DFT results

Formula  Space group  Case  Functional  Result  experimental value
ZnSiN2  R3m  (0001) biaxial strain ε∥ = -1%, ordered-cell indexing  DFT-PBE  lattice parameter along the a axis 3.055 Å; c 15.77 Å  -
Ti2NbCN2  Immm  P replacing N (P_N), doped with 10% phosphorus  DFT-PBEsol  lattice parameter along the a axis 3.067 Å; lattice constant b 4.341 Å; c 9.258 Å; average bond length at the dopant site (6 nearest neighbors) 2.333 Å; lattice volume change on a per-atom basis 3.685 %  -
YB2C2  C2/m  N substituting for B, 1 in 12  DFT-PBE  lattice parameter along the a axis 7.516 Å; lattice constant b 7.500 Å; c 3.629 Å; average bond length at the dopant site (3 nearest neighbors) 1.538 Å; lattice volume change on a per-atom basis -0.090 %  -
CdMgSSe  P3m1  -  DFT-PBE  lattice parameter along the a axis 4.227 Å; c 6.831 Å  -
zinc-blende SiGe  F-43m  Bi replacing Si (Bi_Si), doped with 3.7% bismuth  DFT-PBEsol  lattice parameter along the a axis 5.580 Å; average bond length at the dopant site (4 nearest neighbors) 2.673 Å; lattice volume change on a per-atom basis 1.243 %  -
BaMg2Bi2  P-3m1  In replacing Mg (In_Mg), biaxial ε∥ = +1.5% on (0001), 8.33% In  DFT-PBE  lattice parameter along the a axis 4.993 Å; c 8.274 Å; average bond length at the dopant site (4 nearest neighbors) 3.086 Å; lattice volume change on a per-atom basis 0.155 %  -
Sc2InN3  I4/mmm  Al substituting for Sc, 1 in 10  DFT-r2SCAN  lattice parameter along the a axis 3.209 Å; c 13.65 Å; average bond length at the dopant site (6 nearest neighbors) 2.173 Å; lattice volume change on a per-atom basis -1.571 %  -
ReRu3  P63/mmc  -  DFT-PBE  lattice parameter along the a axis 5.464 Å; c 4.323 Å; density ρ 14.54 g/cc; average nearest-neighbour interatomic distance 2.672 Å; minimum distance between any two atoms 2.672 Å  -
NiCu9  P-6m2  Ag replacing Cu (Ag_Cu) (site 1 of 5), doped with 11.1% silver  DFT-r2SCAN  lattice parameter along the a axis 2.575 Å; c 21.00 Å; average bond length at the dopant site (12 nearest neighbors) 2.672 Å; lattice volume change on a per-atom basis 6.107 %  -
SnSi4C5  P3m1  -  DFT-PBE  lattice parameter along the a axis 3.199 Å; c 13.15 Å  -
Cd3SSe2  P-3m1  As substituting for S, 1 in 4  DFT-PBEsol  lattice parameter along the a axis 3.940 Å; c 9.678 Å; average bond length at the dopant site (6 nearest neighbors) 2.754 Å; lattice volume change on a per-atom basis 0.877 %  -
C54 TiSi2  Fddd  -  DFT-PBE  lattice parameter along the a axis 4.812 Å; lattice constant b 8.277 Å; c 8.568 Å; density ρ 4.050 g/cc; average nearest-neighbour interatomic distance 2.544 Å; minimum distance between any two atoms 2.536 Å  a = 4.8, b = 8.27, c = 8.55 Å (quoted from Rosenkranz and Frommeyer, on the paper's own axes), density 4.13 g/cm³ (orthorhombic, X-ray density)